Ge3Si13 (Pmm2), neutral Si vacancy (site 9 of 9), 32-atom cell, Ge-rich; DFT-PBEsol; defect formation energy: 2.95 eV
Pt$_3$In$_2$ (P6$_3$/mmc), Ag$_\text{In}$ (site 2 of 3), 1 in every 16 substituted; hybrid DFT (HSE06); energy of substitution: 2.35 eV
V$_5$S$_4$ (I4/m), Ni$_\text{V}$ (7-fold site), 1 in every 15 substituted; DFT-PBEsol; density of states within about 0.4 eV of the Fermi energy: 0.591 states/eV per atom
Al$_5$Sb$_3$Te$_3$ (Pm), P$_\text{Te}$ (2-fold site), 1 in every 9 substituted; vdW-DF2 (remark: doubtful: it includes the strain energy of another functional's geometry); energy of substitution: 0.93 eV
CrRu$_2$Sn (R-3m), Cd$_\text{Sn}$, 1 in every 8 substituted; DFT-PBEsol; density of states within about 0.4 eV of the Fermi energy: 0.757 states/eV per atom; cell spin magnetic moment: 0.000 Bohr magnetons; maximum spin magnetic moment on a single atom: 2.193 Bohr magnetons
TaCuGe (Pnma); PET-OMAD-S (machine-learned potential); bulk modulus B$_0$: 167 GPa
AgPt$_3$Au$_4$Al$_8$ (P1); hybrid DFT (HSE06); formation energy: -0.66 eV atom⁻¹
In$_2$Ga$_4$Te$_3$S$_3$, sheet; hybrid DFT (HSE06) (remark: doubtful); E$_{vac}$ − E$_{CBM}$: 3.84 eV
WRu$_2$Ga(110) surface (P4/mmm), 4.2-Å-thick slab; optB88-vdW; WF: 5.05 eV
NiO (nickel oxide) (R-3m); hybrid DFT (HSE06); computed maximum bandgap in the neighbourhood of the Fermi energy: 4.520 eV; computed HOMO-LUMO gap: 4.520 eV; maximum spin magnetic moment on a single atom: 1.700 Bohr magnetons; vs experiment: band gap = 4.0 eV (powder, O K-edge x-ray emission and absorption), ordered moment = 2 μB (rhombohedral, for Ni, neutron diffraction)
ScZr$_4$Se$_8$ (R-3m), v$_\text{Se}^{0}$ (3-fold site), calculated in a cell of 26 atoms; DFT-PBEsol; density of states within about 0.4 eV of the Fermi energy: 0.522 states/eV per atom
Nb$_6$VPt (I4/mmm), neutral antisite vanadium on the Nb sublattice (next to 12 Nb, 1 Pt and 1 V), 32-atom supercell, referenced to the pure elements; DFT (r2SCAN); defect formation energy: 0.11 eV
ZnCdAs2O7 (P1); DFT (r2SCAN); harmonic mean of the directional hole effective masses: 1.800 m₀
Pt5Ni4, (001) film, about 8 Å thick ({210} on the underlying cubic axes); DFT (LDA); net spin moment: 0.41 μ_B/atom
Sb2AsS2 (C2/m); HSE06+D3(BJ); computed maximum bandgap in the neighbourhood of the Fermi energy: 0.336 eV; computed HOMO-LUMO gap: 0.336 eV
NiAu$_2$(001) surface (C2/m), 13.4-Å-thick slab; HISS; computed energy band gap: 0.00 eV